DFT results

Formula & Space group & System & Functional & Result & experimental value \\
\hline
orthorhombic Bi2Se3 (bismuth(III) selenide) & Pnma, orthorhombic & (010) plane strained biaxially by -4.5% & PBE+D3(BJ) & cell parameter a 11.12 angstrom; b-axis length 4.283 angstrom; c-axis length 10.91 angstrom; theoretical density 8.373 g/cc; mean NN distance 2.817 angstrom; minimum first-shell coordination distance d_min of Bi 2.758 angstrom & Bi2Se3 (Pnma): a = 11.83, b = 4.09, c = 11.62 Å (diffraction, on the paper's own axes); unstrained Bi2Se3 (R-3m): density = 7.51 g/cm³ (298 K) \\
MgZnSe2 & P3m1 & - & HSE06@PBE & calculated smallest direct gap 2.656 eV & - \\
HfNI & - & sheet, +2% biaxial strain in its plane & PBEsol & lowest zone-center optical phonon frequency (negative if imaginary) 61.97 cm-1 & - \\
orthorhombic Ca2MgPdHg & Imm2, orthorhombic & - & PET-OMat-S (machine-learned potential) & formation enthalpy -0.5 eV atom⁻¹ & - \\